According to DFT-PBEsol, B$_5$Al$_3$N$_8$ (P3m1, no. 156) has a volume of 7.6 Å³ per atom.
At the GFN1-xTB (tight binding) level, GeSi$_2$ (Cm, no. 8) (uniaxial strain ∥ [001]: +0.75%) shows a volume of 22.8 Å³ per atom.
At the CHGNet 0.3.0 (machine-learned potential) level, ordered W$_{0.8}$Mo$_{0.2}$N (Cm, no. 8) (external pressure of 12 GPa) shows a volume of 10.0 Å³ per atom.
According to PET-OMAD-S (machine-learned potential), NaNbS$_2$ (P6$_3$/mmc, no. 194) (-3% equibiaxial strain in (10$\bar{1}$0)) has a volume of 16.8 Å³ per atom. In experiments on unstrained NaNbS2 (P63/mmc), the volume is 17.81 Å³/atom (diffraction).
At the PBE+D3 level, ordered Ga$_{0.75}$Al$_{0.25}$P (P3m1, no. 156) shows a volume of 20.9 Å³ per atom.
According to PET-OMAD-S (machine-learned potential), CoTiNi2Ge4 (Pm) (+2% biaxial strain in the (100) plane) has a volume of 14.1 Å³ per atom.
According to DFT-PBEsol, pyrochlore In$_2$Si$_2$O$_7$ (external pressure of 6 GPa) has a volume of 9.4 Å³ per atom. When In2Si2O7 (C2/m) at ambient pressure is measured, the volume is 11.89 Å³/atom (300 K, diffraction).
According to DFT-PBE, YLuAl2O6 (P-3m1) (-1.6% biaxial strain in the (0001) plane) has a volume of 11.5 Å³ per atom.
According to PET-OMAD-S+D3(BJ) (machine-learned potential), hexagonal K3Bi (P63/mmc) has a volume of 40.3 Å³ per atom. In experiments on it, the volume is 45.17 Å³/atom (diffraction).
According to MACE-MPA-0 (machine-learned potential), CaCoSi2O6 (C2/c) has a volume of 11.6 Å³ per atom. Experimentally, it has a volume of 11.09 Å³/atom (diffraction).
According to MACE-MPA-0+D3(BJ) (machine-learned potential), β-InSe (+1.5% equibiaxial strain in (0001)) has a volume of 31.0 Å³ per atom.
According to PET-OMat-S (machine-learned potential), MoFe$_2$B$_4$ (Immm, no. 71) (+2.25% equibiaxial strain in (100)) has a volume of 8.5 Å³ per atom. In experiments on unstrained MoFe2B4 (Immm), the volume is 8.47 Å³/atom (diffraction).
At the DFT-PBEsol level, AlB$_2$P$_2$As (Imm2, no. 44) shows a volume of 14.9 Å³ per atom.
At the DFT-r2SCAN level, TaAl (P4/mmm, no. 123) shows a volume of 16.6 Å³ per atom.
At the DFT-PBEsol level, In$_4$Ga$_3$As$_7$ (R3m, no. 160) (-3% equibiaxial strain in (0001)) shows a volume of 24.7 Å³ per atom.
According to DFT-PBEsol, cubic perovskite SrFeO$_3$ (antiferromagnetic order between adjacent (001) planes) has a volume of 11.0 Å³ per atom.
According to CHGNet 0.3.0 (machine-learned potential), SnGe (F-43m) (-0.5% uniaxial strain along [111]) has a volume of 30.4 Å³ per atom.
According to DFT-PBEsol, Mg$_{14}$SnSb (Amm2, no. 38) (+1.2% equibiaxial strain in (001)) has a volume of 23.1 Å³ per atom.
According to PET-OMat-S (machine-learned potential), VNb (P2$_1$/m, no. 11) has a volume of 16.0 Å³ per atom.
At the DFT-PBEsol level, Pb$_3$ZrTi$_2$O$_9$ (Pm, no. 6) shows a volume of 13.2 Å³ per atom.
At the PET-OMAD-S (machine-learned potential) level, ordered LiTa$_{0.5}$Nb$_{0.5}$O$_3$ (R$\bar{3}$, no. 148) (-1.2% equibiaxial strain in (0001)) shows a volume of 10.4 Å³ per atom.
According to PET-OMat-S (machine-learned potential), AuCdSn$_2$ (P$\bar{3}$m1, no. 164) (+3% equibiaxial strain in (10$\bar{1}$0)) has a volume of 27.4 Å³ per atom.
According to SevenNet-0 (machine-learned potential), InNaO (P4/mmm, no. 123) has a volume of 17.4 Å³ per atom.
According to DFT-PBEsol, Ca2CuFeO4 (P4/mmm) (+3.6% biaxial strain in the (001) plane) has a volume of 12.3 Å³ per atom.